| Compound | Space group | System | Method | Remark | Result | experiment |
|---|---|---|---|---|---|---|
| ZnBaO2 | Cmcm, No. 63 | - | LDA | - | mean atomic volume 14.8 Å3/atom | ZnBaO2 (P3121): volume 16.84 Å³/atom (diffraction) |
| Ga4SiO4 | I-4, No. 82 | - | GGA-PBEsol | - | mh* (harmonic average over directions) 2.230 m0; GH 34.20 GPa; Hill-averaged Young's modulus 89.84 GPa; elastic stiffness c11 103.2 GPa; elastic stiffness c12 54.54 GPa | - |
| SrBaNa2Sb2 | P-4m2, No. 115 | - | r2SCAN+D3(BJ) | - | lowest optical phonon frequency at Γ (imaginary shown as negative) 54.03 cm⁻¹; mean high-frequency relative permittivity 6.056; static refractive index n(0) averaged over directions 2.461 | - |
| Ag3H2F | Immm | at 1.5 GPa | MACE-MPA-0 (machine-learned potential) | - | mean atomic volume 12.5 Å3/atom | - |
| Pd3Zr | I4/mmm, No. 139 | - | GGA-PBEsol | - | Debye temperature ΘD from the average sound velocity 359.2 K | - |
| SnInAgMg | P3m1, No. 156 | - | PET-MAD-S 1.6 (machine-learned potential) | - | elastic stiffness c44 18.05 GPa; ν_VRH 0.330; isotropic aggregate VP 3.409 km/s; transverse elastic wave velocity in the polycrystal 1.717 km/s; Debye temperature ΘD from the average sound velocity 197.4 K | - |
| ZnCuPd2 | Cmmm, No. 65 | - | vdW-DF3-opt1 | - | mean atomic volume 13.4 Å3/atom | - |
| Sr2GeI6 | R-3m, No. 166 | - | DSH | doubtful: the k-mesh, or the interpolation on it, may be too coarse | calculated direct band gap 4.289 eV | - |
| Ni3Ir5Co | P31m, No. 157 | - | GGA-PBEsol | - | mean atomic volume 12.6 Å3/atom | - |
| PtSrTe | I4_1md, No. 109 | - | PET-OMat-S (machine-learned potential) | - | B0 60 GPa | - |
| Zn5CdS3Se3 | P3m1, No. 156 | - | GGA-PBEsol | doubtful | mean high-frequency relative permittivity 6.843; mean phonon thermal conductivity κph at a temperature of 300 K 10.05 W/(m·K); κL perpendicular to c at 300 K 11.36 W/(m·K); phonon thermal conductivity along the c-axis at 300 K 7.426 W/(m·K); directionally averaged lattice thermal conductivity at 300 K without isotope scattering 10.42 W/(m·K); static refractive index n(0) averaged over directions 2.616 | - |
| Sn2Ag2LaSr | P-3m1, No. 164 | - | SevenNet-l3i5 (machine-learned potential) | - | B0 46 GPa | - |